Computed values

B6N5P [R32], at 2 GPa by GFN1-xTB (tight binding) → calculated direct band gap 1.666 eV
cubic perovskite PbSnO3 [Pm-3m] by DFT-HSE06 → calculated direct band gap 3.777 eV; vs measured: PbSnO3 (Fd-3m): band gap 2.8 eV (powder, UV-vis diffuse reflectance)